Calculated properties

At the r²SCAN level, wolframite-type indium tantalate shows an electronic permittivity by r2SCAN of 4.50.
At the r²SCAN level, cadmium orthotellurate (Cd3TeO6) [R3, No. 146] shows an electronic permittivity by r2SCAN of 4.37.
At the r²SCAN level, BaNbO2N [P4mm, No. 99] shows an electronic permittivity by r2SCAN of 5.36.
According to r²SCAN, karrooite (magnesium dititanate) has an electronic permittivity by r2SCAN of 4.70.
At the r²SCAN level, antimony arsenide (SbAs) [P63mc, No. 186] shows an electronic permittivity by r2SCAN of 8.66. In the lab, SbAs (alloy, R3m) shows an electronic permittivity of 41.6 (Drude fit to room-temperature infrared reflectivity).
According to r²SCAN, Cs2LiPS4 [C2/c] has an electronic permittivity by r2SCAN of 3.17.
According to r²SCAN, PtGa2Te4 [I4/m, No. 87] has an electronic permittivity by r2SCAN of 11.84.
At the r²SCAN level, Ba3Ti3O6(BO3)2 [P31m] shows an electronic permittivity by r2SCAN of 4.33.
According to r²SCAN, Ag2SiP2 [I-42d] has an electronic permittivity by r2SCAN of 12.54.
At the r²SCAN level, Ag2PtBr6 [P-31m, No. 162] shows an electronic permittivity by r2SCAN of 10.68.
At the r²SCAN level, K2MgSnI6 [P312, No. 149] shows an electronic permittivity by r2SCAN of 3.90.
At the r²SCAN level, LiInGeS4 [I-4] shows an electronic permittivity by r2SCAN of 5.19.
At the r²SCAN level, KBi3O4I2 [Cm, No. 8] shows an electronic permittivity by r2SCAN of 5.46.
According to r²SCAN, GaGeVO6 [C2, No. 5] has an electronic permittivity by r2SCAN of 2.79.
At the r²SCAN level, Rb2CuTaS4 [Fddd, No. 70] shows an electronic permittivity by r2SCAN of 3.95.
According to r²SCAN, AgBe2InTe4 [I-4] has an electronic permittivity by r2SCAN of 8.26.